B2 RuAl / LAK / ΔEf: -0.7 eV atom⁻¹; vs experiment: formation enthalpy = -109 kJ/mol (calorimetry)
Ag2In2GeSe6 in Cc / vdW-DF3-opt2 / ΔEf: -0.3 eV atom⁻¹
Ni2TiAl in Fm-3m / vdW-DF3-opt2 / ΔEf: -0.6 eV atom⁻¹
hexagonal WC in P-6m2 / vdW-DF3-opt2 / ΔEf: -0.2 eV atom⁻¹; vs experiment: formation enthalpy = -9.67 kcal/mol (α, 298.15 K)